Calculated properties

r2SCAN+rVV10 predicts that ordered ZrBr0.5Cl0.5 in R3m, No. 160 has a mean atomic volume of 24 Å³/atom.

r2SCAN gives Y2N in I4_1/amd, No. 141 a mean atomic volume of 21 Å³/atom.

r2SCAN+rVV10 gives Na4Mg4Bi3Sb in P4mm, No. 99 a mean atomic volume of 28 Å³/atom.

r2SCAN predicts that ordered Rb1.25Na1.75LuF6 in P1, No. 1 has a mean atomic volume of 16 Å³/atom.

r2SCAN+rVV10 gives Na3Sn2Bi in P4/mmm a mean atomic volume of 26 Å³/atom.

r2SCAN+rVV10 predicts that potassium dititanate in C2/m, No. 12 has a mean atomic volume of 15 Å³/atom.

r2SCAN+rVV10 gives AuGaO3 in Pmma a mean atomic volume of 13 Å³/atom.

r2SCAN+rVV10 predicts that BeCdSiP4 in I-4, No. 82 has a mean atomic volume of 18 Å³/atom.

HSE06 predicts that Cu2ZnSiTe4 in I-4, No. 82 has a mean atomic volume of 27 Å³/atom.

r2SCAN predicts that SrPdSi3 in I4mm, No. 107 has a mean atomic volume of 19 Å³/atom.

rev-vdW-DF2 gives ordered GeTe0.5S0.5 in Cm, No. 8 a mean atomic volume of 24 Å³/atom.

In the lab, ScNi2Sn (Fm-3m) shows a volume of 15.10 Å³/atom (diffraction). r2SCAN gives Heusler ScNi2Sn in Fm-3m, No. 225 a mean atomic volume of 15 Å³/atom.

r2SCAN predicts that GeSb2Se4 in R-3m, No. 166 has a mean atomic volume of 27 Å³/atom.

Measurements on SnTa2O6 (Cc) find a volume of 12.85 Å³/atom (diffraction). r2SCAN+rVV10 gives thoreaulite (SnTa2O6) a mean atomic volume of 13 Å³/atom.

r2SCAN predicts that Li8CeO6 in R-3, No. 148 has a mean atomic volume of 10 Å³/atom.

Experiment gives SbSeI (Pnma) a volume of 31.15 Å³/atom (diffraction). rev-vdW-DF2 predicts that antimony selenide iodide in Pnma, No. 62 has a mean atomic volume of 32 Å³/atom.